Relaxed structures from a DFT study of 2H-MoTe2 (P63/mmc) with I on 2.08% of the Te sites (5.4×10²⁰ cm⁻³); bulk layered crystal, periodic array of neutral dopants, at the undoped r2SCAN+rVV10 lattice

They can include metastable forms, forms that only their symmetry keeps from distorting, and reference structures, such as a clean host or a free molecule. Many lattices were held, and may come from another functional.

A doped cell (1 I, 24 Mo and 47 Te atoms), relaxed in r2SCAN+rVV10 on the undoped crystal's lattice:
72
Lattice="0 12.2706 0 -10.6266 6.1353 0 0 0 14.1809" pbc="T T T"
Te -1.771 1.023 1.747
Te -7.084 4.09 1.749
Te -3.542 4.09 1.748
Te 0 4.09 1.747
Te -8.856 7.158 1.747
Te -5.313 7.158 1.749
Te -1.771 7.158 1.749
Te -7.085 10.225 1.748
Te -3.542 10.226 1.749
Te 0 10.226 1.748
Te -8.856 13.293 1.749
Te -5.313 13.293 1.749
Mo -3.541 2.045 3.546
Mo 0 2.045 3.544
Mo -8.856 5.114 3.546
Mo -5.313 5.113 3.546
Mo -1.771 5.112 3.546
Mo -7.085 8.18 3.546
Mo -3.542 8.18 3.546
Mo 0 8.18 3.546
Mo -8.856 11.247 3.546
Mo -5.313 11.248 3.546
Mo -1.771 11.249 3.546
Mo -7.084 14.316 3.546
Te -1.771 1.023 5.341
Te -7.084 4.09 5.343
Te -3.542 4.09 5.343
Te 0 4.09 5.341
Te -8.856 7.158 5.341
Te -5.313 7.158 5.343
Te -1.771 7.158 5.343
Te -7.085 10.225 5.343
Te -3.542 10.225 5.343
Te 0 10.226 5.343
Te -8.855 13.293 5.343
Te -5.314 13.293 5.343
I 0 2.045 8.803
Te -5.303 5.107 8.845
Te -1.781 5.134 8.83
Te -7.061 8.178 8.83
Te -3.542 8.18 8.84
Te 0 8.192 8.845
Te -5.323 11.242 8.845
Te -1.785 11.229 8.83
Te -8.846 11.269 8.83
Te -7.084 14.316 8.84
Te -3.565 14.314 8.83
Te -8.842 17.364 8.83
Mo -7.085 4.09 10.638
Mo -3.523 4.079 10.637
Mo 0 4.123 10.625
Mo -8.827 7.141 10.625
Mo -5.314 7.158 10.638
Mo -1.771 7.157 10.638
Mo -7.104 10.214 10.637
Mo -3.542 10.226 10.638
Mo 0 10.248 10.637
Mo -8.855 13.293 10.638
Mo -5.313 13.293 10.638
Mo -1.799 13.277 10.625
Te 0 2.045 12.403
Te -8.849 5.121 12.437
Te -5.304 5.107 12.431
Te -1.761 5.114 12.437
Te -7.089 8.171 12.437
Te -3.542 8.18 12.439
Te 0 8.191 12.431
Te -8.866 11.249 12.437
Te -5.322 11.243 12.431
Te -1.777 11.257 12.437
Te -7.084 14.316 12.439
Te -3.538 14.306 12.437
